[r2SCAN meta-GGA] tetragonal As₂CLi₂ in I4/mmm: orientationally averaged effective hole mass (harmonic average) = 0.282 mₑ
[SCC-DFTB (tight binding)] hcp Ag in P6₃/mmc, at 1.5 GPa: lowest zone-center optical phonon frequency (negative if imaginary) = 39.21 cm-1
[GGA-PBEsol] cubic HgTe in F4̄3m, at 2 GPa: aggregate compressional wave velocity VP = 2.915 km/s, polycrystalline shear wave velocity = 1.278 km/s, Debye temperature from elastic constants = 133.7 K; vs measured: HgTe (F-43m) at ambient pressure: longitudinal speed of sound 2.76 km/s (298 K), Debye temperature 147.5 K (calorimetric, limit T to 0 K)
[PBEsol on HSE06 bands + spin-orbit coupling] 2H-CSi, under biaxial strain of +0.8% in the (112̄0) plane: isotropically averaged electron mobility μe at 300 K = 1596 cm²/(V s), mean mobility of electrons parallel to the strained plane at T = 300 K = 1745 cm²/(V s), cross-plane electron mobility (normal to the strained plane, 300 K) = 1298 cm²/(V s), hole mobility at 300 K averaged over x, y and z = 264.7 cm²/(V s), average μh in the strain plane at 300 K = 135.5 cm²/(V s), hole mobility μh normal to the plane of strain at 300 K = 523.2 cm²/(V s); vs measured: unstrained CSi (6-layer polytype, P63mc): hole mobility 90 cm²/(V s) (300 K, handbook's upper value for pure samples); unstrained CSi (phase not stated): electron mobility 1000 cm²/(V s)
[GGA-PBE] tetragonal AgAlPtRu in I4̄m2, in the TiRuAgAl lattice (remark: doubtful): largest single-site spin moment (m_max) = 0.654 μ_B
[r2SCAN meta-GGA] tetragonal MoTa in P4/nmm: formation enthalpy = -0.1 eV per atom
[PET-OMAD-S (machine-learned potential)] SrCu2Si2 in I4/mmm (remark: without LO-TO splitting): highest phonon wavenumber at q = 0 (without LO–TO splitting) = 347 cm-1
[GGA-PBEsol] rock-salt PbSe in Fm3̄m, under biaxial strain of -1.5% in the (111) plane: lowest zone-center optical phonon frequency (negative if imaginary) = 48.98 cm-1